Co2AgAl4 [R-3m]; MACE-MPA-0 (machine-learned potential); min. optical phonon freq. at Γ (imag. as negative) 47.91 cm^-1
Sr2ZnPBi [P2_1/m, monoclinic]; SevenNet-0+D3(BJ) (machine-learned potential); min. optical phonon freq. at Γ (imag. as negative) 30.98 cm^-1
Ca2PtSi [P2_1/m, monoclinic]; r2SCAN meta-GGA; density of electronic states g(E) within roughly 0.4 eV on either side of the Fermi level 0.463 states/eV per atom
Sc4HfTiO10 [Cm, monoclinic], Hg on the Sc site (site 1 of 4), site fraction 1/12; N12; net spin magnetic moment per cell 1 Bohr magnetons; largest single-site spin moment (m_max) 0.277 Bohr magnetons
V11Ru [C2/m, monoclinic], Fe on the vanadium site (site 3 of 5), site fraction 1/22; DFT (PBEsol); cell parameter a 7.218 Å; lattice parameter b 12.44 Å; c-axis length 4.171 Å; avg. dopant–NN distance (8 neighbors) 2.527 Å; change in average atomic volume -1.210 %
tetragonal lanthanum vanadate, Er on the La site, site fraction 1/6; LDA+U+SOC (remark: doubtful); computed maximum bandgap in the neighbourhood of the Fermi energy 2.797 eV; vs lab value: undoped LaVO4 (monoclinic monazite, P21/c): band gap = 3.5 eV (powder)
ScIn4GaN6 [P3, trigonal]; GW (G₀W₀@PBEsol); computed maximum bandgap in the neighbourhood of the Fermi energy 1.463 eV; computed energy of the lowest unoccupied state relative to the highest occupied state 1.463 eV
alpha-sodium trioxovanadate(V) [C2/c, monoclinic]; HSE06 hybrid DFT; cell parameter a 10.69 Å; lattice parameter b 9.652 Å; c-axis length 5.894 Å; volumetric mass density 2.833 g/cm³; mean distance to the closest neighbouring atom 1.804 Å; interaxial angle β in the conventional cell 109.9 deg; vs lab value: a = 10.543, b = 9.458, c = 5.876 Å (powder XRD, on the paper's own axes), density = 2.91 g/cm³ (α, monoclinic, single crystal, calculated from measured cell, X-ray density)
SnPO3F [P21/c], sheet, 2 layers; HSE06 hybrid DFT; computed lowest direct bandgap 4.728 eV
MgLa2TiO6 [P21/c], Sc substituting for La, 1 in 8; r2SCANh; computed maximum bandgap in the neighbourhood of the Fermi energy 4.642 eV; computed energy of the lowest unoccupied state relative to the highest occupied state 4.642 eV
Ag3SF2 [Immm], (010) surface, 9.8 Å film; DFT (PBEsol); computed band-gap energy 0.00 eV
Pd6AlCd [P4/mmm, tetragonal]; LAK; computed band-gap energy 0.00 eV